Calculations on ZrCo3Al2 (P4/mmm) with r²SCAN yield a formation energy from the elements of -0.4 eV atom⁻¹.
With r²SCAN, we obtain for Sc2SeTe (P63/mmc) a ρ of 5.322 g cm⁻³, an average nearest-neighbor distance of 2.820 Å, a lattice constant a of 3.962 Å, a length of lattice vector c of 13.61 Å and a ⟨d⟩ from the Te site to its 6 NNs of 2.917 Å.
Calculations on Ta2RhCu (P4/mmm) with PET-OMat-S (machine-learned potential) (remark: without LO-TO splitting) yield a highest-frequency Γ mode without LO–TO splitting of 194 cm⁻¹.
Calculations on CuGa3As2Se2 (P-4m2) (at 1.5 GPa) with HSE06 yield a computed bandgap of 1.1 eV.
Experiment gives AlAs (F-43m) a band gap of 2.16 eV (298 K). Calculations on zinc-blende AlAs with GW (G0W0@r2SCAN) yield a computed bandgap of 2.2 eV.
With WC, we obtain for WCo2Ni (P4/mmm) (on the lattice of TiCo2Ni) a magnetization M of 0.0 μB/atom.
With rev-vdW-DF2, we obtain for ordered Hf0.5Zr0.5Ag5 (I4/mmm) a computed bandgap of 0.0 eV.
With r²SCAN, we obtain for ordered Al0.5Ga0.5VO4 (C2/m) a one-third of the trace of the high-frequency dielectric tensor of 4.004 and a long-wavelength index of refraction (isotropic average) of 2.001.
Calculations on Hf5FeS6 (P-31m) with rSCAN (remark: not the ground state; doubtful: it includes the strain energy of another functional's geometry) yield a formation energy from the elements of -1.4 eV atom⁻¹.
With LDA, we obtain for ZrPtGa5 (P4/mmm) a volume of 17 Å^3/atom.
Calculations on NbWIrO9 (P3m1) with HSE06 yield a computed bandgap of 0.0 eV.
With r²SCAN, we obtain for GaB3Sb3As (Pmm2) a lowest zone-center optical phonon frequency (negative if imaginary) of 89.73 cm⁻¹.
Calculations on CaYSe2 (P4/mmm) with PBEsol yield a bulk modulus B of 70 GPa.
Calculations on La2PtAgZn4 (Amm2) with r²SCAN yield a density of states N(E) averaged over approximately E_F ± 0.2 eV of 0.510 states/eV per atom.
Experiment gives unstrained FeTaO4 (P42/mnm) an ordered moment of 2.96 μB (for Fe, 77 K). With HSE06, we obtain for FeTaO4 (I-4m2) (-1.2% biaxial strain in the (001) plane) (remark: doubtful: the result may have an error that comes from the set-up or the analysis) a max. atomic spin moment m_s of 4.117 μB.
With AM05, we obtain for ZrRu2Si (Fm-3m) a volume of 14 Å^3/atom.
With HSE06, we obtain for CuAl3Ga2O8 (Imm2) a formation energy from the elements of -2.3 eV atom⁻¹.
With PET-MAD-S 1.6 (machine-learned potential), we obtain for Ag2GeSeTe2 (Cmc21) a volume of 29 Å^3/atom.
With PBEsol, we obtain for BaSr2In4O9 (R32) an effective mass of electrons of 0.29 m0.
Calculations on Mn3Rh (Pm-3m) (+2.25% biaxial strain in the (001) plane) with PBEsol+SOC yield a magnetization M of 0.4 μB/atom.
Calculations on CsCdCl2Br (P4/mmm) with B3LYP yield a computed bandgap of 2.7 eV.
With HSE06+D3(BJ), we obtain for WSnS2Se2 (P-6m2) (remark: without LO-TO splitting) a highest-frequency Γ mode without LO–TO splitting of 417 cm⁻¹.
With r²SCAN, we obtain for TlAlPAs (P3m1) (on the lattice of InAlPAs) an average nearest-neighbor distance of 2.446 Å and a ⟨d⟩ from the Tl site to its 4 NNs of 2.585 Å.
With r²SCAN, we obtain for La2YLuO6 (P21/c) a harmonic average of the effective mass of holes over crystal directions of 1.155 m0.
Calculations on InAlSe3 (Cc) with evGW@r2SCAN yield a computed bandgap of 2.8 eV.
Calculations on MoMn2Al (Fm-3m) with PET-OMat-S (machine-learned potential) yield a volume of 13 Å^3/atom.
Experimentally, SiC (P3m1) has a volume of 10.34 Å³/atom (diffraction). Calculations on 10H-SiC (P3m1) with LDA yield a volume of 10 Å^3/atom.
With r2SCAN-L, we obtain for W2RuPt3Ni2 (Fmmm) a density of states N(E) averaged over approximately E_F ± 0.4 eV of 1.063 states/eV per atom.
With r2SCAN+D3(BJ), we obtain for ordered Cd0.6Zn0.4Se0.4Te0.6 (R3m) (+1.5% biaxial strain in the (0001) plane, other dimensions held) an E(ε) − E(0) of 4.645 meV atom⁻¹ and a ⟨σ_∥⟩ (tension positive) of 1.628 GPa.
Calculations on Pb2Zn2STe3 (Pm) with HSE06 yield a computed direct band gap of 1.144 eV.
Calculations on NbIr4 (I4/m) with r²SCAN yield a ρ of 19.32 g cm⁻³, an average nearest-neighbor distance of 2.711 Å, a lattice constant a of 6.148 Å, a length of lattice vector c of 3.919 Å and a ⟨d⟩ from the Ir site to its 12 NNs of 2.755 Å.
With PBEsol, we obtain for Na2TeCl4I2 (I4/m) a volume of 32 Å^3/atom.